Calculated properties

| Crystal | Symmetry | System | Theory | Remark | Result | lab value |
|---|---|---|---|---|---|---|
| ThGeSe | I4/mmm | - | WC | doubtful | density of states within about 0.2 eV of the Fermi level 0.184 states/eV per atom | - |
| TaV3C4 | Pm-3m | - | DFT-PBE | - | lowest optical phonon at the zone centre (negative if imaginary) 185.3 cm⁻¹ | - |
| SnSi2O6 | C222 | 12 GPa | DFT-PBE | - | hole mass (harmonic mean over directions) 1.426 m_e | - |
| CdCoSe2 | R3m | - | optB88-vdW | - | net magnetic moment 0.57 μB per atom | - |
| ordered In0.75Ga0.25Se | P3m1 | - | MACE-MPA-0+D3(BJ) (machine-learned potential) | - | shear modulus (Hill average) 15.60 GPa; Young's modulus (Hill average) 40.04 GPa; elastic constant C11 71.06 GPa; elastic constant C12 26.84 GPa; elastic constant C13 11.06 GPa; elastic constant C33 47.36 GPa | - |
| NaLiAl2O4 | Pc | -1% (100) biaxial strain | MACE-MPA-0 (machine-learned potential) | - | volume 11.7 Å³ per atom | - |
| D019 Ti3Ga | P6_3/mmc | +1.5% axial strain in the [11-20] direction | DFT-r2SCAN | - | lowest optical phonon at the zone centre (negative if imaginary) 139.5 cm⁻¹ | - |
| Pd2As | Cmc2_1 | - | DFT-r2SCAN | - | lattice constant a 3.405 Å; lattice constant b 16.88 Å; lattice constant c 6.566 Å; density 10.13 g/cm³; mean distance to the nearest neighbour 2.504 Å; shortest distance from As to its first shell of neighbours 2.480 Å | a = 3.245, b = 16.844, c = 6.576 Å (on the paper's own axes); Pd2As (palladoarsenide, P2/m): density = 10.54 g/cm³ (X-ray density) |
| ThCr2Si2-type LaPd2As2 | - | - | DFT (LDA) | - | lattice constant a 4.246 Å; lattice constant c 10.29 Å; density 8.981 g/cm³; mean distance to the nearest neighbour 2.648 Å; shortest distance from La to its first shell of neighbours 3.251 Å; longest distance from La to its first shell of neighbours 3.335 Å | - |
| L12 ScPd3 | Pm-3m | lattice fixed to that of LuPd3 | DFT-PBEsol | - | mean distance to the nearest neighbour 2.845 Å; mean distance from the Sc site to its 12 nearest neighbours 2.845 Å | - |
| NaLiTa2Se6 | Cmmm | - | MACE-MPA-0 (machine-learned potential) | - | formation energy -0.66 eV per atom | - |
| monoclinic Na2CO3 | - | +1.2% (100) biaxial strain | MACE-MPA-0 (machine-learned potential) | - | energy relative to the unstrained cell 0.969 meV/atom; mean in-plane stress, positive in tension 1.042 GPa | - |
| RuCoNi2 | F-43m | - | DFT-PBE | - | density 9.598 g/cm³; mean distance to the nearest neighbour 2.498 Å; lattice constant a 5.769 Å; mean distance from the Ru site to its 8 nearest neighbours 2.498 Å | - |
| wurtzite SiGe | P63mc | -2% uniaxial strain along [1-100] | DFT-PBE | - | volume 21.6 Å³ per atom | - |
| Ag2ZnO2 | P21/c | +2% biaxial strain in the (100) plane | PET-OMat-S (machine-learned potential) | - | volume 15.2 Å³ per atom | - |
| Zr3Ge3N8 | P-6 | - | DFT-PBEsol | - | theoretical smallest direct gap 1.479 eV | - |